We ran r2SCAN+rVV10 on CoAg3Sn4 (P-3m1) and found that its formation energy is 0.1 eV/atom.

We ran HSE06 on NbZrSTe3 (P3m1) (remark: doubtful: it includes the strain energy of another functional's geometry) and found that its formation energy is -0.8 eV/atom.

When Rb2SnPbAsBi (Cm, no. 8) is calculated with r²SCAN, the formation energy is -0.4 eV/atom.

We ran PET-OMat-S (machine-learned potential) on Cu2CaGeSe4 (I-42m, no. 121) and found that its formation energy is -0.6 eV/atom.

When B1 gallium(III) phosphide is calculated with HSE06 (remark: doubtful: it includes the strain energy of another functional's geometry), the formation energy is 0.0 eV/atom. Experiment gives GaP (F-43m) a formation enthalpy of -103 kJ/mol (from red phosphorus, at 298 K, by solution calorimetry in liquid tin).

We ran RPA@r2SCAN on the lithium tungsten oxide Li4WO5 (I4, no. 79) and found that its formation energy is -2.3 eV/atom.

When Cd5Zn2Se3Te4 (Imm2) is calculated with PET-MAD-S 1.6 (machine-learned potential), the formation energy is -0.4 eV/atom.

We ran PET-OMat-S (machine-learned potential) on the indium palladium telluride InPd6Te (P4/mmm, no. 123) and found that its formation energy is -0.3 eV/atom.